DFT results

crystal & space group & method & result & observed \\
\hline
CsKNiP$_{2}$ & Cmcm, no. 63 & r2SCAN meta-GGA & heat of formation -0.60 eV/atom & - \\
Al$_{2}$NaSbTe$_{2}$ & I$\bar{4}$m2, no. 119 & HSEsol & calculated smallest direct band-gap energy E$_{g}$,dir 1.74 eV; mass per unit volume 3.92 g/cm3; energy relative to the most stable decomposition products 45 meV/atom & - \\
BiHf$_{2}$LiS$_{6}$ & C2/m, no. 12 & HSE06 hybrid DFT & calculated band-gap energy 2.66 eV & - \\
B$_{6}$Ce$_{5}$Fe$_{2}$ & R$\bar{3}$m, no. 166 & DFT (PBE) & net magnetic moment μ 0.00 Bohr magnetons per atom & - \\
Al$_{2}$BeO$_{4}$ & P6$_{3}$mc, no. 186 & r2SCAN meta-GGA & volume 8.1 Å³ per atom & Al2BeO4 (Pnma): volume = 8.12 Å³/atom (298 K, diffraction) \\
SiClF3 & P21/c & r²SCAN+rVV10 & heat of formation -2.92 eV/atom & - \\
S$_{3}$SeZr$_{2}$ & P$\bar{3}$m1, no. 164 & r²SCAN+rVV10 & heat of formation -1.74 eV/atom & - \\
F$_{4}$KLa & P4/mmm, no. 123 & PBEsol, at 300 K with vibrations & PBEsol volume at 300 K including vibrational effects 17.25 Å³ per atom & - \\